DFT results

We ran RPBE on ScIn2AlO6 (R3) (+2% axial strain in the [0001] direction) (remark: doubtful) and found that its orientationally averaged effective hole mass (harmonic average) is 2.137 m_0.
When MgSn2O5 (Cmcm) (+2% uniaxial strain along [010], other dimensions held) is calculated with DFT-PBE (remark: doubtful), the orientationally averaged effective hole mass (harmonic average) is 1.686 m_0.
We ran rev-vdW-DF2 on TiSi2O6 (C2) (on the lattice of Si2GeO6) (remark: doubtful) and found that its average electron effective mass is 4.58 m_0.
We ran DFT-PBEsol on Mg4SSeTe2 (Pm) and found that its average electron effective mass is 0.21 m_0.
When ZrPtSe4 (P-3m1) is calculated with PBE+D3(BJ), the heat of formation is -0.85 eV per atom.
When Sn2TiS6 (C2/m) is calculated with rev-vdW-DF2, the V/N is 21.9 Å3/atom.
We ran DFT (LDA) on Sn2GeSiO8 (Pm) (-1.5% (001) biaxial strain) and found that its orientationally averaged effective hole mass (harmonic average) is 1.787 m_0.
When In5Ga2P4As3 (R3m) (+1% biaxial strain in the (11-20) plane) is calculated with DFT-PBE, the energy relative to the unstrained structure is 1.742 meV atom⁻¹ and the average in-plane normal stress (+ tensile, − compressive) is 1.106 GPa.
When Ga8P7As (F-43m) (+2.25% biaxial strain in the (111) plane) is calculated with GFN1-xTB (tight binding), the energy relative to the unstrained structure is 9.863 meV atom⁻¹ and the average in-plane normal stress (+ tensile, − compressive) is 3.001 GPa.
We ran GFN1-xTB (tight binding) on GeSi3 (R3m) (-1.5% (0001) biaxial strain) and found that its calculated direct gap Eg,dir is 0.909 eV.
We ran DFT-PBE on FeNiB2 (I-4m2) (-2.4% biaxial strain in the (001) plane) and found that its lattice parameter a is 2.883 angstrom, its unit-cell edge length c is 15.05 angstrom, its crystallographic density Dx is 7.227 g/cm^3, its nearest-neighbor distance averaged over all atoms is 1.950 angstrom, its shortest Ni nearest-neighbour distance is 2.127 angstrom and its first-shell Ni bond distance (max.) is 2.202 angstrom.
We ran DFT-PBE on a 2D slab of WSeTe (-1.2% equibiaxial in-plane strain) and found that its IP is 4.71 eV.
We ran PET-MAD-S 1.6 (machine-learned potential) on Cd3PAs (Cmme) and found that its lowest optical-branch frequency at the BZ center (negative for an imaginary mode) is -58.87 cm^-1.
When Nb2CS MAX phase is calculated with DFT (LDA) (remark: doubtful), the electronic DOS in a window of about ±0.2 eV centered on the Fermi energy is 0.445 states/eV per atom.
We ran PET-OMAD-S (machine-learned potential) on LiCuTi4S8 (F-43m) (under uniaxial strain of +2% in the [111] direction, other dimensions fixed) and found that its energy relative to the unstrained structure is 2.708 meV atom⁻¹ and its σ (uniaxial, tension positive) is 2.452 GPa.
We ran DFT-PBE on Sc2Al5BN8 (P3m1) and found that its V/N is 11.1 Å3/atom.
We ran PET-OMat-S (machine-learned potential) on B2 AlRu and found that its polycrystalline shear modulus in the Voigt-Reuss-Hill approximation is 95.85 GPa, its Young's modulus E in the Hill approximation is 247.1 GPa, its C11 is 282.3 GPa, its C12 is 151.2 GPa and its C44 is 123.6 GPa. When it is measured, the shear modulus is 106 GPa (polycrystal, experimental column of Table 8) and the Young's modulus is 267 GPa (B2).
We ran PET-OMat-S (machine-learned potential) on Ba3HfSn2S9 (Cmmm) and found that its V/N is 25.9 Å3/atom.
When FeCoNi (Amm2) (+1.5% (001) biaxial strain) is calculated with MACE-MPA-0 (machine-learned potential), the V/N is 11.6 Å3/atom.
We ran B3LYP on ZrSi5N8 (I-4) (constrained to the GeSi5N8 lattice) and found that its calculated direct gap Eg,dir is 5.484 eV.
We ran DFT-PBE on Hf3CN2 (Cmcm) and found that its calculated bandgap energy is 0.00 eV.
When Sn3PtSe8 (P-3m1) (-0.8% (0001) biaxial strain) is calculated with r2SCAN+rVV10, the V/N is 24.9 Å3/atom.
We ran DFT-r2SCAN on Hf2Zr2C3N (R-3m) and found that its heat of formation is -1.38 eV per atom.
When CsCl-type LiAg (-1% axial strain in the [110] direction) is calculated with DFT-PBEsol, the calculated bandgap energy is 0.00 eV.
We ran DFT-PBEsol on Rb5PF2 (P4/mmm) and found that its V/N is 37.6 Å3/atom.
We ran LAK on A15 V3Sn and found that its electronic DOS in a window of about ±0.2 eV centered on the Fermi energy is 1.285 states/eV per atom.
When a 2D slab of Sc2BiSbSe4Te2 (+2% equibiaxial in-plane strain) is calculated with DFT-r2SCAN (remark: doubtful), the electron affinity χ is 3.41 eV.
We ran DFT-PBEsol on IrNiGe2 (Pmn21) and found that its V/N is 14.4 Å3/atom.
When a 2D slab of W2MoS3Se3 is calculated with BLYP (remark: doubtful), the electron affinity χ is 3.53 eV.
When NiO (R-3m) (+3% axial strain in the [11-20] direction) is calculated with LDA+U, the net magnetic moment μ is 0.00 Bohr magnetons per atom.
When V2SbTe (P-6m2) is calculated with DFT (LDA) (remark: not the ground state; doubtful: it includes the strain energy of another functional's geometry), the heat of formation is -0.02 eV per atom.
We ran DFT-PBE on B2 MgAg (Pm-3m) and found that its electronic DOS in a window of about ±0.2 eV centered on the Fermi energy is 0.288 states/eV per atom and its average vF is 12.63 10⁵ m/s.